Simulation summary

intermetallic LaCoGa [C2/m, No. 12] by DFT (r2SCAN) -> log moment slope with log volume 3.88, hydrostatic bulk modulus 55.2 GPa
MnTi₄N₅ (manganese titanium nitride) [I4/mmm, No. 139] by DFT (r2SCAN) -> log moment slope with log volume 0.71, hydrostatic bulk modulus 268 GPa
intermetallic La₂Rh [R3̄m, No. 166] by DFT (r2SCAN) -> log moment slope with log volume -0.90, hydrostatic bulk modulus 20.0 GPa
intermetallic GdRu₄Sn₆ [I4̄2m, No. 121] by DFT (r2SCAN) -> log moment slope with log volume 0.09, hydrostatic bulk modulus 130 GPa
CaCo₆P₄ (calcium cobalt phosphide) [P6̄m2, No. 187] by DFT (r2SCAN) -> log moment slope with log volume 4.24, hydrostatic bulk modulus 189 GPa
CaFeRuSi₂ (calcium iron ruthenium silicide) [I4̄m2, No. 119] by DFT (r2SCAN) -> log moment slope with log volume 0.73, hydrostatic bulk modulus 121 GPa
Ta2NiZn3 [P63/mmc] by DFT (r2SCAN) -> log moment slope with log volume 3.22, hydrostatic bulk modulus 181 GPa
LaNiO₃ (lanthanum nickel oxide) [R3̄c, No. 167] by r2SCAN+U -> log moment slope with log volume 1.41, hydrostatic bulk modulus 174 GPa [experiment: bulk modulus 188 GPa (powder, room-temperature measurement)]
intermetallic Sc₃ZrZn₈ [P3m1, No. 156] by DFT (r2SCAN) -> log moment slope with log volume 0.82, hydrostatic bulk modulus 95.1 GPa
V6PtGe [Pm-3] by DFT (r2SCAN) -> log moment slope with log volume 19.0, hydrostatic bulk modulus 163 GPa
intermetallic Zr₃Cu₂Zn₇ [R3̄m, No. 166] by DFT (r2SCAN) -> log moment slope with log volume 0.36, hydrostatic bulk modulus 121 GPa
intermetallic TiCo₆Sn₆ [P6/mmm, No. 191] by DFT (r2SCAN) -> log moment slope with log volume 0.97, hydrostatic bulk modulus 130 GPa